InGaWO6 (P-31c) | hybrid DFT (HSE06) | electron band mass: 1.28 m_0
C3H5Cl5NNb (Pna21) | optB88-vdW (remark: doubtful: it includes the strain energy of another functional's geometry) | heat of formation: -0.69 eV/atom
V3Mo2 (R-3m), +3% uniaxial deformation along [11-20], cell otherwise fixed | DFT-PBEsol | theoretical bandgap: 0.00 eV
Mn2Cu2N (P4/mmm) | MACE-MPA-0 (machine-learned potential) | heat of formation: 0.15 eV/atom
TaRu2In (Fm-3m), [110], [001] shear strain component = +2.25% | DFT (LDA) | E(ε) − E(0): 3.031 meV/atom | shearing stress (τ): 2.847 GPa
Ru5CoNi2 (I4/mmm), at a pressure of 8 GPa | optB88-vdW | near-Fermi-level density of states (DOS, window half-width ≈ 0.2 eV): 1.172 states/eV per atom | spin polarization around the Fermi energy: -4.56 % | largest atomic spin magnetic moment: 1.068 μB
Pt7Pd (Fm-3m), (001) biaxial strain, ε = +2.25% | DFT (r2SCAN) | near-Fermi-level density of states (DOS, window half-width ≈ 0.2 eV): 1.835 states/eV per atom | E(ε) − E(0): 9.064 meV/atom
HfCr3Al2C2 (P3m1) | hybrid DFT (HSE06) | bulk modulus B: 192 GPa
RbReO3Cl (P21/m) | MACE-MPA-0 (machine-learned potential) (remark: doubtful: it relaxed to a cell whose proportions differ from the given one's by over 8%) | softest optical mode frequency at q = 0 (negative if unstable): 23.56 cm^-1
Sr3MnO (Pm-3m) | r²SCAN+rVV10 | near-Fermi-level density of states (DOS, window half-width ≈ 0.2 eV): 0.727 states/eV per atom | largest atomic spin magnetic moment: 4.485 μB
Sr4Pd8Bi3Sb (Fmm2), +3% equibiaxial strain in (010), other strain components zero | DFT (r2SCAN) | average nearest-neighbour interatomic distance: 2.822 Å | minimum first-shell distance around Sb: 2.678 Å | distance from antimony to the furthest atom in its first coordination sphere: 2.745 Å
AuCu2Sn4 (C2/m) | vdW-DF-cx | near-Fermi-level density of states (DOS, window half-width ≈ 0.2 eV): 0.373 states/eV per atom
Au6AgAl2 (Fmmm) | PET-OMat-S (machine-learned potential) | cell volume per atom: 17.3 Å³/atom
Mg4SiGe3P2As6 (P1), -0.75% uniaxial strain along [001] | DFT (r2SCAN) | theoretical E_g^dir: 1.591 eV
PbCdSe2 (P3m1), at a pressure of 2 GPa | hybrid DFT (HSE06) | theoretical E_g^dir: 1.814 eV | m_h* (harmonic average over directions): 0.957 m_0
WTeO6 (P-3) | HSEsol | E_onset (α = 10 μm⁻¹): 3.675 eV | spectral reflectance at 589 nm: 17.51 % | index of refraction at 589 nm: 2.439 | optical constant k at λ = 589 nm: 0.000 | index of refraction at 193 nm: 1.623 | optical constant k at λ = 193 nm: 1.361
TaNbRh6 (P4/mmm), -1.5% biaxial strain in the (001) plane | AM05 | near-Fermi-level density of states (DOS, window half-width ≈ 0.2 eV): 0.525 states/eV per atom
Ag3AsSe3 (R3c), on the lattice of Ag3AsS3 | DFT (LDA) (remark: doubtful: the gap is so narrow that the bands may be crossed or inverted) | theoretical E_g^dir: 0.517 eV
C5H4N2O2 (P21/m), at a pressure of 3 GPa | rVV10 | cell volume per atom: 8.5 Å³/atom; vs experimental value: C5H4N2O2 (P21/m) at ambient pressure: volume = 10.17 Å³/atom (293 K, diffraction)
Sr3HfMn2O9 (P-3m1) | DFT (r2SCAN) | net spin moment: 0.00 μ_B/atom
Pd8SbP2 (C2/m), -1.5% biaxial strain in the (100) plane | DFT-PBEsol | near-Fermi-level density of states (DOS, window half-width ≈ 0.4 eV): 0.361 states/eV per atom | E(ε) − E(0): 5.878 meV/atom | average in-plane stress (σ_xx + σ_yy)/2 (tensile > 0): -4.332 GPa
Mo3Rh4Co (Cmm2) | OFR2 | near-Fermi-level density of states (DOS, window half-width ≈ 0.2 eV): 1.086 states/eV per atom
ZrHf3N4 (Cmmm), using the ZrTi3N4 cell parameters | revTPSS | near-Fermi-level density of states (DOS, window half-width ≈ 0.2 eV): 0.250 states/eV per atom
Ti2V2C3 (R3m), (0001) biaxial strain, ε = -1% | DFT (r2SCAN) | relative change in the (0001) interplanar spacing: 0.569 %
MgCd3STe3 (P3m1) | hybrid DFT (HSE06) | cell volume per atom: 32.1 Å³/atom
KFeAlH6 (P312) | RPA@r²SCAN | heat of formation: -0.19 eV/atom
Lu2S2Te (Immm) | rSCAN (remark: doubtful: it includes the strain energy of another functional's geometry) | heat of formation: -2.08 eV/atom
TiOsFeAl (F-43m), (001) biaxial strain, ε = +3.6% | MACE-MPA-0 (machine-learned potential) | E(ε) − E(0): 41.35 meV/atom | average in-plane stress (σ_xx + σ_yy)/2 (tensile > 0): 12.40 GPa
rutile vanadium(IV) oxide, -0.75% [110] uniaxial strain | DFT (r2SCAN) | lattice parameter a: 4.523 Å | c: 2.837 Å | ρ_calc: 4.747 g/cm^3 | average nearest-neighbour interatomic distance: 1.909 Å | minimum first-shell distance around O: 1.906 Å | distance from oxygen to the furthest atom in its first coordination sphere: 1.927 Å; vs experimental value: unstrained VO2 (C4 (rutile type), P42/mnm): density = 4.65 g/cm³; unstrained VO2 (rutile, P42/mnm): a = 4.53, c = 2.869 Å (high-temperature tetragonal phase)
GeGa4STe6 (P-3m1) | optB88-vdW (remark: doubtful: it includes the strain energy of another functional's geometry) | heat of formation: -0.17 eV/atom
Cs3FeO4 (I4/mmm) | HSE03 | largest atomic spin magnetic moment: 3.178 μB
Mn2FeCoN4 (I-4) | WC | near-Fermi-level density of states (DOS, window half-width ≈ 0.2 eV): 0.885 states/eV per atom